Computed values

formula  symmetry  case  method  remark  bulk modulus B [GPa]  experimental value
Ga$_{3}$As$_{2}$Sb  Imm2, No. 44  -  PET-OMAD-S (machine-learned potential)  -  59  -
Al$_{4}$TeSe$_{2}$S  R3m, No. 160  -  PET-OMat-S+D3(BJ) (machine-learned potential)  -  28  -
Sc$_{2}$ZnAl  P4/mmm, No. 123  -  SevenNet-l3i5 (machine-learned potential)  -  81  -
δ-tungsten mononitride  P-6m2, No. 187  -  GGA-PBE  -  376  bulk modulus 383 GPa
FeNi2ZnAl2  Pm  -  PET-OMat-S (machine-learned potential)  -  155  -
CrAl$_{2}$N$_{3}$  Pmmn, No. 59  -  MACE-MPA-0 (machine-learned potential)  not the ground state  173  -
GdIn  Pm-3m, No. 221  on the lattice of CaIn  GGA-PBEsol  -  49  -
KScSn$_{2}$O$_{6}$  Amm2, No. 38  -  MACE-MPA-0 (machine-learned potential)  -  118  -
GaAl6P7  R3m  -  GFN1-xTB (tight binding)  -  68  -
ZnSiN$_{2}$ (zinc silicon nitride)  R3m, No. 160  -  MACE-MPA-0+D3(BJ) (machine-learned potential)  -  178  -
BN (boron nitride)  P-6m2, No. 187  -  GFN1-xTB (tight binding)  -  126  BN (cubic, F-43m): bulk modulus 400 GPa
CuAlO$_{2}$ (copper aluminum dioxide)  P3m1, No. 156  -  MACE-MPA-0 (machine-learned potential)  -  93  CuAlO2 (R-3m): bulk modulus 200 GPa (high-pressure X-ray diffraction)